compound, symmetry, method, calculated electronic band gap [eV], experiment
C34H30N4O12, P-1, DFT-HSE06, 2.45, -
C-type vanadium(III) metaphosphate, -, DFT-HSE06, 3.33, -
Rb2SiF6, Fm-3m, DFT-HSE06, 9.58, -
InPt6V, P4/mmm, DFT-r2SCAN, 0.00, -
BiZn2KRbAs, P3m1, DFT-HSE06, 0.00, -
EuBS3O12, C2/c, DFT-r2SCAN, 0.29, -
YbCaNBr, R3m, DFT-HSE06, 1.52, -
CsI3, Pnma, DFT-HSE06, 2.66, band gap = 1.79 eV (single crystal)
Pa2CaS6, P-31m, DFT-HSE06, 2.76, -
Pt2PdBr6, C2/c, r²SCAN+rVV10, 0.90, -
Mg2LiCs3Cl8, P-3m1, DFT-HSE06, 6.62, -
VTl2F4, I4/mmm, DFT-HSE06, 1.61, -
CsNa2C2O6, C2/m, DFT-HSE06, 0.00, -
C18H22CuN4O8S2, P-1, DFT-HSE06, 2.50, -
WMnCoO6, P-31c, DFT-HSE06, 2.79, -
AgPd5Mg2, Pbam, DFT-r2SCAN, 0.00, -
BiSr2Cs2As, P4mm, DFT-HSE06, 1.53, -
C16H17ClO2Sn, Cc, DFT-HSE06, 5.42, -
Cr2MnLi3Se6, C2/m, DFT-HSE06, 0.00, -
C10H14Cl2N8O3, P-1, DFT-HSE06, 4.67, -
ScRb2F5, C2/m, DFT-HSE06, 9.21, -
Pt3Sc4, R-3m, DFT-r2SCAN, 0.00, -
RbBS2, R-3c, DFT-HSE06, 3.83, -
AlScLa2O6, P21/c, DFT-HSE06, 5.91, -